Calculated properties

Compound  Space group  Theory  Volume per atom [Å3/atom]  experimental value
scandium monocarbide (ScC)  Cmcm  r2SCAN meta-GGA  12.9  -
TiNb2Al  P4_2/mmc  r2SCAN meta-GGA  17.2  -
MgHgIn  Pnma  r2SCAN meta-GGA  23.1  -
Tb3Pd4In  Im-3m  r2SCAN meta-GGA  20.4  -
HgHCO3  P-1  HSE06+D3  13.4  -
SrWO3  Pm-3m  r2SCAN meta-GGA  12.7  -
vanadyl hydroxide (VO(OH)2)  Amm2  r²SCAN+rVV10  8.3  -
rhombohedral cesium lead fluoride  -  HSE06 hybrid DFT  22.8  volume 21.84 Å³/atom (diffraction)
KBaSb  P-62m  HSE06 hybrid DFT  43.3  -
NdPt6B2  P6/mmm  r²SCAN+rVV10  16.5  -
Hg3TaS2  R3m  optB86b-vdW  23.3  -
Pd2B  P-3m1  DFT (PBEsol)  12.5  Pd2B (Pnnm): volume 12.47 Å³/atom (diffraction)